Computed values

| compound | space group | system | theory | remark | result | measured |
|---|---|---|---|---|---|---|
| layered lithium niobite | - | uniaxially strained by -2.4% along [11-20] | DFT-HSE06 | - | calculated smallest direct gap 2.300 eV; hole mass (harmonic mean over directions) 0.659 m_e; energy relative to the unstrained cell 8.014 meV/atom; uniaxial stress, positive in tension -11.13 GPa | - |
| PbCdSSe | Cm | same cell size and shape as PbHgSSe | DFT-HSE06 | - | calculated smallest direct gap 1.766 eV | - |
| cadmium(II) selenide (CdSe) | R3m | - | DFT-HSE06 | - | calculated smallest direct gap 1.535 eV | CdSe (P63mc): band gap = 1.73 eV (bulk) |
| stannic sulfide (SnS2) | - | 2D sheet, biaxially strained in plane by +2% | LDA (VWN) | - | calculated smallest direct gap 1.686 eV | - |
| spinel magnesium indium selenide | - | - | mBEEF | - | calculated smallest direct gap 1.708 eV | - |
| RbPbCl3 | R-3 | +1.6% biaxial strain in the (11-20) plane, other dimensions held | DFT-PBEsol | - | calculated smallest direct gap 3.700 eV | - |
| Mg2Cd4Se5S | P1 | same cell size and shape as Mg2Hg4Se5S | r²SCANh | - | calculated smallest direct gap 2.243 eV | - |
| CsCdCO3F | P-6m2 | - | HSE06@PBE | - | calculated smallest direct gap 3.192 eV | - |
| Pb7S3Se3Te | R3m | -1% biaxial strain parallel to (0001) | DFT-r2SCAN | - | calculated smallest direct gap 0.656 eV | - |
| Te2Se | R3m | +2.4% biaxial strain parallel to (0001) | r²SCAN+D3(BJ) | - | calculated smallest direct gap 0.699 eV | - |
| ordered Cd0.5Hg0.5S0.25Te0.75 | P3m1 | +1% biaxial strain in (0001), no Poisson relaxation | PBE0-1/3+SOC | - | calculated smallest direct gap 1.068 eV; energy relative to the unstrained cell 2.043 meV/atom; mean in-plane stress, positive in tension 0.990 GPa | - |
| Li2Ge2Te3 | C2/m | - | rVV10 | - | calculated smallest direct gap 0.832 eV | - |
| CdSeO4 | Cmcm | - | GW (G0W0@r²SCAN) | - | calculated smallest direct gap 4.904 eV | - |
| C2H12F6N2Si | C2/c | - | evGW0@r²SCAN | - | calculated smallest direct gap 11.81 eV | - |
| B4SbAs3 | P-43m | - | B1WC | - | calculated smallest direct gap 1.854 eV | - |
| ordered Mo0.25W0.75S1.75Te0.25 | P3m1 | - | GFN1-xTB (tight binding) | doubtful: it relaxed to a cell whose proportions differ from the given one's by over 8% | calculated smallest direct gap 1.351 eV | - |
| Rb2MgIBr3 | Immm | at 4.5 gigapascals | DFT-HSE06 | - | calculated smallest direct gap 5.268 eV | - |
| InAlGe2O7 | C2/m | - | DFT-HSE06 | - | calculated smallest direct gap 4.529 eV; median energy of the optical transitions 11.90 eV | - |
| SrAg2SnS4 | I222 | -1.6% uniaxial strain along [010] | MS0 | - | calculated smallest direct gap 1.133 eV | - |
| Sb2O3 | Cmcm | - | rev-vdW-DF2 | - | calculated smallest direct gap 1.443 eV | Sb2O3 (Pccn): optical gap = 3.32 eV (taking the transition as direct, at an unstated temperature, by diffuse reflectance, on a powder) |
| ordered MgSe0.8Te0.2 | R3m | - | DFT-HSE06 | - | calculated smallest direct gap 2.388 eV | - |
| ordered Mg0.75Zn0.25O | Pmmm | - | DFT-PBEsol | - | calculated smallest direct gap 3.420 eV | - |
| LiLuS2 (lithium lutetium sulfide) | R-3m | -1.5% biaxial strain parallel to (0001) | TM | - | calculated smallest direct gap 3.002 eV | - |
| lead metaantimonate (PbSb2O6) | P-31m | - | rSCAN | - | calculated smallest direct gap 2.969 eV | - |